{"formula": "Cs2Ca2PAs", "sg": "P4mm", "case": "on the lattice of Cs2Sr2PAs", "xc": "HSE06", "calculated bandgap [eV]": 1.77}
{"formula": "C₄H₅N₃O₂", "sg": "#1", "case": "at 4 GPa", "xc": "PET-MAD-S 1.6+D3(BJ) (machine-learned potential)", "remark": "doubtful: it relaxed to a cell whose proportions differ from the given one's by over 8%", "average volume per atom [Å^3/atom]": 7.9, "experiment": "C4H5N3O2 (P1) at ambient pressure: volume = 9.69 Å³/atom (105 K, diffraction)"}
{"formula": "WMo₅N₃", "sg": "#156", "xc": "PET-MAD-S 1.6 (machine-learned potential)", "lowest zone-center optical phonon frequency (negative if imaginary) [cm⁻¹]": 58.04}
{"formula": "Ta₅W₂", "sg": "#12", "case": "-1% biaxial strain in the (001) plane", "xc": "HSE06", "calculated bandgap [eV]": 0.00}
{"formula": "BaCdAsF", "sg": "#129", "case": "-0.75% uniaxial strain along [001]", "xc": "PBEsol", "lowest zone-center optical phonon frequency (negative if imaginary) [cm⁻¹]": 59.46}
{"formula": "Ga₈P₄As₃Sb", "sg": "#156", "xc": "CAM-B3LYP", "calculated minimum direct energy gap [eV]": 3.172}
{"formula": "CS₂ (carbon bisulfide)", "sg": "#136", "case": "at 1 GPa", "xc": "HSE06+D3", "volume change [%]": -16.93}
{"formula": "AgZnNbO₄", "sg": "#82", "case": "+1.5% biaxial strain in the (001) plane, other dimensions held", "xc": "LDA", "effective mass of electrons [m_e]": 0.65}
{"formula": "Ru₂PtPdNi₄", "sg": "#25", "case": "+2% biaxial strain in the (010) plane, other dimensions held", "xc": "PET-OMAD-S (machine-learned potential)", "energy relative to the unstrained structure [meV per atom]": 15.58, "average in-plane normal stress (+ tensile, − compressive) [GPa]": 9.668}
{"formula": "Ru₄IrPtNi₂Al₈", "sg": "#42", "xc": "v2-sregTM", "density of states N(E) averaged over approximately E_F ± 0.4 eV [states/eV per atom]": 0.270}
{"formula": "Bi4S2TeSeCl4", "sg": "Cm", "xc": "r2SCAN+D3(BJ)", "heat of formation [eV atom⁻¹]": -0.76}
{"formula": "MgCd4Zn3S8", "sg": "P3m1", "xc": "MACE-MPA-0 (machine-learned potential)", "lowest zone-center optical phonon frequency (negative if imaginary) [cm⁻¹]": 21.83}
{"formula": "SnC (tin monocarbide)", "sg": "#186", "case": "+1.6% uniaxial strain along [11-20], other dimensions held", "xc": "LDA", "hole conductivity effective mass (directional harmonic mean) [m_e]": 0.226, "energy relative to the unstrained structure [meV per atom]": 3.364, "uniaxial stress (tension positive) [GPa]": 4.243}
{"formula": "Ni₅Cu₂Sn", "sg": "#139", "xc": "vdW-DF-cx", "remark": "doubtful: it includes the strain energy of another functional's geometry", "heat of formation [eV atom⁻¹]": -0.04}
{"formula": "LuPd₅Al₂", "sg": "#139", "xc": "PBEsol", "heat of formation [eV atom⁻¹]": -0.96}
{"formula": "rock-salt lanthanum monoantimonide", "sg": "#225", "xc": "AM05+SOC", "density of states N(E) averaged over approximately E_F ± 0.2 eV [states/eV per atom]": 0.166}
{"formula": "TiBi₂AlO₆", "sg": "#146", "xc": "HSE06", "average volume per atom [Å^3/atom]": 11.8}
{"formula": "RbLa₂TlSe₄", "sg": "#187", "xc": "PET-OMAD-S (machine-learned potential)", "Hill shear modulus [GPa]": 12.73, "Hill-averaged Young's modulus [GPa]": 33.87, "single-crystal elastic constant C11 [GPa]": 45.69, "single-crystal elastic constant C12 [GPa]": 29.94, "single-crystal elastic constant C13 [GPa]": 23.93, "single-crystal elastic constant C33 [GPa]": 52.45}
{"formula": "Hg₃Pb₂S₂Te₃", "sg": "#8", "xc": "BEEF-vdW", "heat of formation [eV atom⁻¹]": -0.15}
{"formula": "TaPb₂", "sg": "#70", "xc": "PBEsol", "density of states N(E) averaged over approximately E_F ± 0.4 eV [states/eV per atom]": 0.535}
{"formula": "In₂Se (diindium selenide)", "sg": "#12", "xc": "PBEsol", "density of states N(E) averaged over approximately E_F ± 0.2 eV [states/eV per atom]": 0.228}
{"formula": "Cu₄In₃Bi", "sg": "#8", "xc": "PET-MAD-S 1.6 (machine-learned potential)", "ΔE relative to the Pmm2 configuration [meV per atom]": -0.520}
{"formula": "Si₅Ge₃Sn₂", "sg": "#8", "case": "-1.5% uniaxial strain along [001]", "xc": "GFN1-xTB (tight binding)", "energy relative to the unstrained structure [meV per atom]": 1.893, "uniaxial stress (tension positive) [GPa]": -1.673}
{"formula": "Ru₂NiSn₃", "sg": "#65", "case": "on the lattice of Fe2NiSn3", "xc": "PBEsol", "density of states N(E) averaged over approximately E_F ± 0.2 eV [states/eV per atom]": 0.784, "Hill shear modulus [GPa]": 76.78, "Hill-averaged Young's modulus [GPa]": 206.6, "maximum spin magnetic moment on a single atom [μB]": 0.411, "Poisson's ratio (Hill)": 0.345, "polycrystalline P-wave velocity [km s⁻¹]": 5.678}
{"formula": "β-B2O3", "sg": "Cmc21", "xc": "LDA", "calculated minimum direct energy gap [eV]": 8.699}
{"formula": "Zr₆MnSn₂", "sg": "#189", "xc": "r2SCAN", "density of states N(E) averaged over approximately E_F ± 0.2 eV [states/eV per atom]": 1.038}
{"formula": "AgCN", "sg": "P6mm", "xc": "HSE06+D3", "calculated bandgap [eV]": 3.36}
{"formula": "SbAlCl₆", "sg": "#12", "xc": "HSE06+D3", "remark": "doubtful", "effective mass of electrons [m_e]": 5.43}
{"formula": "Cd2Hg3ZnS6", "sg": "Cm", "xc": "r2SCAN", "minimum distance from Cd to its nearest neighbors [Å]": 2.544, "largest Cd–ligand distance in the first coordination shell [Å]": 2.572}
{"formula": "Gd₉ZnGa₂", "sg": "#65", "xc": "SevenNet-0 (machine-learned potential)", "lowest zone-center optical phonon frequency (negative if imaginary) [cm⁻¹]": 33.52}
{"formula": "PtSe", "sg": "#166", "xc": "HISS", "calculated bandgap [eV]": 0.00}
{"formula": "SrPbH₂O₂ClBr", "sg": "#156", "xc": "CHGNet 0.3.0 (machine-learned potential)", "average volume per atom [Å^3/atom]": 20.0}